1. cubic antiperovskite K3OI, at p = 4 GPa: PET-OMAD-S (machine-learned potential) volume 25.2 Å³/atom; vs experiment: K3OI (Pm-3m) at ambient pressure: volume = 29.49 Å³/atom (diffraction)
2. fluorite-type PtGa2 (No. 225), -3% (110) biaxial strain: PBE volume 17.7 Å³/atom; vs experiment: unstrained PtGa2 (Fm-3m): volume = 17.21 Å³/atom (diffraction)
3. RuO2 (P42/mnm), at 6 GPa: PBEsol resistivity from phonons at 300 K (in the basal plane) 36.75 μΩ cm, resistivity from phonons at 300 K (along c) 38.75 μΩ cm, electron-phonon coupling constant λ 0.869, electrons' mean free path at 300 K 4.428 nm; vs experiment: RuO2 (P42/mnm) at ambient pressure: resistivity = 50 μΩ cm (approximate value), resistivity = 36 μΩ cm (along c, 295 K, AC four-probe)
4. zinc-blende GaP (F-43m), at 4 GPa: MS2 volume 19.9 Å³/atom; vs experiment: GaP (F-43m) at ambient pressure: volume = 20.24 Å³/atom (diffraction)
5. titanium tantalum niobium carbide (TiTaNbC3) (No. 107): MS2 (remark: doubtful: it includes the strain energy of another functional's geometry) energy of formation -0.72 eV/atom
6. ceria (CeO2), +0.75% (001) biaxial strain: PET-OMat-S+D3(BJ) (machine-learned potential) energy relative to the unstrained cell 1.746 meV/atom, mean in-plane stress, positive in tension 2.798 GPa
7. B2 RuAl (No. 221), at p = 6 GPa: WC+SOC calculated band gap 0.00 eV; vs experiment: RuAl (Pm-3m) at ambient pressure: band gap = 0 eV (metallic, no gap)
8. TlInS2-II (R-3m): GW (G0W0@PBE) calculated band gap 1.01 eV; vs experiment: TlInS2 (C2/c): band gap = 2.2 eV (indirect)
9. gallium aluminum nitride (Ga2AlN3) (No. 119): PBEsol elastic constant C33 272.4 GPa, elastic constant C44 159.5 GPa, Poisson's ratio (Hill average) 0.261, Vickers hardness (empirical estimate) 16.62 GPa, longitudinal speed of sound in a polycrystal 8.074 km/s, transverse speed of sound in a polycrystal 4.594 km/s
10. rock-salt HfN (No. 225), -3.6% (110) biaxial strain: PBEsol volume 10.9 Å³/atom; vs experiment: unstrained HfN (Fm-3m): volume = 11.53 Å³/atom (diffraction)
11. Ca3NSb (No. 221): PBEsol lattice constant a 4.801 Å, density 3.842 g/cm³, mean distance to the nearest neighbour 2.599 Å; vs experiment: a = 4.854 Å (powder X-ray diffraction)
12. Lu (No. 194): r2SCAN density of states within about 0.2 eV of the Fermi level 1.644 states/eV per atom, mean Fermi velocity 3.080 10⁵ m/s, Drude plasma energy (mean over directions) 4.114 eV, Drude plasma energy (in the basal plane) 3.410 eV, Drude plasma energy (along c) 5.246 eV, resistivity times mean free path, ρλ (mean over directions) 10.04 10⁻¹⁶ Ω m²
13. AlB2-type NbB2, at p = 4 GPa: PET-OMAD-S (machine-learned potential) volume 9.0 Å³/atom
14. L12 TaRh3: LDA volume 14.0 Å³/atom; vs experiment: volume = 14.38 Å³/atom (diffraction)
15. W2CSi (No. 187): r2SCAN density of states within about 0.2 eV of the Fermi level 0.289 states/eV per atom, mean Fermi velocity 5.151 10⁵ m/s, shear modulus (Hill average) 183.1 GPa, Young's modulus (Hill average) 456.0 GPa, elastic constant C11 466.1 GPa, elastic constant C12 176.1 GPa
16. CsCl-type ScCu: PBEsol volume 16.6 Å³/atom; vs experiment: volume = 17.26 Å³/atom (diffraction)
17. GeSiC2 (R3m), +0.8% biaxial strain in the (0001) plane: PBE volume 12.1 Å³/atom
18. intermetallic ZrAl2 (No. 191): PBE volume 18.1 Å³/atom
19. niobium tungsten carbide (NbWC) (No. 129): PBEsol elastic constant C33 551.9 GPa, elastic constant C44 134.1 GPa, Poisson's ratio (Hill average) 0.272, longitudinal speed of sound in a polycrystal 6.390 km/s, transverse speed of sound in a polycrystal 3.575 km/s, elastic Debye temperature 505.5 K
20. RuWN (P4/nmm): PBEsol bulk modulus 357 GPa
21. niobium zirconium titanium nitride (Nb2ZrTiN4) (No. 99): PBEsol density of states within about 0.2 eV of the Fermi level 0.422 states/eV per atom, shear modulus (Hill average) 164.8 GPa, Young's modulus (Hill average) 418.4 GPa, elastic constant C11 534.7 GPa, elastic constant C12 254.0 GPa, elastic constant C13 126.6 GPa
22. Ga (No. 64), at p = 20 GPa: revPBE density of states within about 0.2 eV of the Fermi level 0.140 states/eV per atom
23. bcc K: PBEsol electron-phonon coupling constant λ 0.124, electrons' mean free path at 300 K 37.96 nm; vs experiment: electron–phonon coupling constant = 0.11 (point-contact (transport-like) lambda, free-electron model, point-contact spectroscopy)
24. Heusler ScCu2Ga (No. 225): r2SCAN density of states within about 0.2 eV of the Fermi level 0.318 states/eV per atom, mean Fermi velocity 6.475 10⁵ m/s
25. GaBAs2 (No. 160), [0001] axis strained by +3%, remaining dimensions unchanged: PBEsol (remark: doubtful: the gap is so narrow that the bands may be crossed or inverted) calculated smallest direct gap 0.185 eV
26. intermetallic PtCu2Al (No. 164): PBEsol lowest optical phonon at the zone centre (negative if imaginary) 74.82 cm⁻¹, resistivity from phonons at 300 K (in the basal plane) 4.959 μΩ cm, resistivity from phonons at 300 K (along c) 13.13 μΩ cm, electron-phonon coupling constant λ 0.243, electrons' mean free path at 300 K 15.29 nm
27. intermetallic NiCuAl2 (No. 160), constrained to the AgCuAl2 lattice: PBEsol (remark: doubtful) mean Fermi velocity 4.822 10⁵ m/s
28. In (I4/mmm), +1% biaxial strain in the (110) plane: PBEsol lattice constant a 3.355 Å, lattice constant c 4.536 Å, density 7.471 g/cm³, mean distance to the nearest neighbour 3.254 Å, shortest distance from In to its first shell of neighbours 3.254 Å, longest distance from In to its first shell of neighbours 3.355 Å; vs experiment: unstrained In (distorted ccp, I4/mmm): density = 7.31 g/cm³; unstrained In (tetragonal, I4/mmm): a = 4.598 Å (298 K, face-centred cell)
29. layered LiCoO2, -3% (10-10) biaxial strain: WC volume 7.6 Å³/atom; vs experiment: unstrained LiCoO2 (R-3m): volume = 8.06 Å³/atom (diffraction)
30. intermetallic TaW3 (No. 123): PBE+SOC density of states within about 0.2 eV of the Fermi level 0.368 states/eV per atom, mean Fermi velocity 7.740 10⁵ m/s
31. B1 CdTe: PBEsol (remark: without LO-TO splitting) top optical phonon 86 cm-1; vs experiment: CdTe (F-43m): highest zone-centre phonon = 141 cm⁻¹ (Raman scattering)
32. intermetallic PtNiAl3 (No. 156): PET-OMat-S (machine-learned potential) volume 15.1 Å³/atom